Calculations on Ga5AlN6 in R3 with PET-OMat-S (machine-learned potential) yield a volume per atom of 11.6 Å3/atom. With PET-OMat-S (machine-learned potential), we obtain for Sn6SbAs3 in R-3m a volume per atom of 32.7 Å3/atom. Calculations on IrPt7Si8 in Pm (-3% equibiaxial strain in (100)) with PBE yield a volume per atom of 14.8 Å3/atom. When ScAlO3 (Pnma) is measured, the volume is 9.30 Å³/atom (293 K, diffraction). With rigid-ion Morse (force field), we obtain for ScAlO3 in R32 (R32 atomic arrangement with 75% mixed pairs) a volume per atom of 10.1 Å3/atom. With PET-OMat-S (machine-learned potential), we obtain for Li4InH4 in I4/m a volume per atom of 10.6 Å3/atom. With r2SCAN, we obtain for In3AlN4 in Pm a volume per atom of 14.2 Å3/atom. Calculations on SiGe5N8 in Pm with r2SCAN yield a volume per atom of 12.0 Å3/atom. With PET-OMAD-S (machine-learned potential), we obtain for Ti4ZnSnN2 in P-6m2 (-0.5% equibiaxial strain in (0001)) a volume per atom of 13.2 Å3/atom. Calculations on Ca2Sc2CAs2 in P-6m2 (uniaxial strain ∥ [0001]: +2.4%) with PBEsol yield a volume per atom of 22.9 Å3/atom. Calculations on AlIn2GaAs4 in P-42m (uniaxial strain ∥ [001]: +0.8%) with r2SCAN yield a volume per atom of 25.6 Å3/atom. Calculations on Zn2SSe in P3m1 (+2.25% equibiaxial strain in (0001)) with MACE-MPA-0 (machine-learned potential) yield a volume per atom of 22.7 Å3/atom. When LiTaO3 (R3c) is measured, the volume is 10.57 Å³/atom (293 K, diffraction). With MACE-MPA-0+D3(BJ) (machine-learned potential), we obtain for LiNbO3-type LiTaO3 a volume per atom of 10.6 Å3/atom. Calculations on BeCu2 in Fd-3m with PET-OMat-S (machine-learned potential) yield a volume per atom of 12.0 Å3/atom. With PBEsol, we obtain for Cr2CN in P4/mmm (remark: not the ground state) a volume per atom of 8.4 Å3/atom. Calculations on NdMn5Cu2O12 in Immm with PBE+U yield a volume per atom of 10.5 Å3/atom. With PBE, we obtain for Bi2OTe2 in P4/nmm a volume per atom of 29.2 Å3/atom. Calculations on Zr4TiN5 in R-3m with r2SCAN yield a volume per atom of 11.6 Å3/atom. With PBEsol+D3, we obtain for Janus SnSSe in P3m1 (uniaxial strain ∥ [11-20]: +3.6%) a volume per atom of 23.7 Å3/atom. With LAK, we obtain for Cs4CdPb3Br12 in Im-3m a volume per atom of 40.7 Å3/atom. Calculations on TaNbC2 in R-3m with PBE yield a volume per atom of 11.2 Å3/atom. Calculations on WMoO6 in Pmm2 (+1.5% uniaxial strain along [100]) with PET-OMat-S (machine-learned potential) yield a volume per atom of 14.5 Å3/atom. Calculations on Ga3AlP4 in R3m with SevenNet-0 (machine-learned potential) yield a volume per atom of 20.9 Å3/atom. With PBEsol, we obtain for SbTe2I in Pmma a volume per atom of 34.9 Å3/atom. With PBE, we obtain for ZrTi3NbN5 in I4mm a volume per atom of 10.4 Å3/atom. With PBE, we obtain for SnSiGe2 in P3m1 a volume per atom of 26.1 Å3/atom. Calculations on In4Se3S in P3m1 with PBE+D3(BJ) yield a volume per atom of 28.7 Å3/atom. With PET-MAD-S 1.6 (machine-learned potential), we obtain for Lu2GaScO6 in P-6m2 (+1.5% uniaxial strain along [1-100]) a volume per atom of 12.5 Å3/atom. With r2SCAN, we obtain for TlAlPAs in Pmm2 a volume per atom of 25.0 Å3/atom. Calculations on Ca2WTeO8 in I-4 with PBEsol yield a volume per atom of 12.9 Å3/atom. Calculations on Zn4TeSe3 in P-43m with PBEsol+D3(BJ) yield a volume per atom of 22.9 Å3/atom. Calculations on MgZnO2 in R-3m with MACE-MPA-0 (machine-learned potential) yield a volume per atom of 9.9 Å3/atom. With PBEsol, we obtain for In2PAs in P-4m2 (+1.5% equibiaxial strain in (001)) a volume per atom of 27.0 Å3/atom.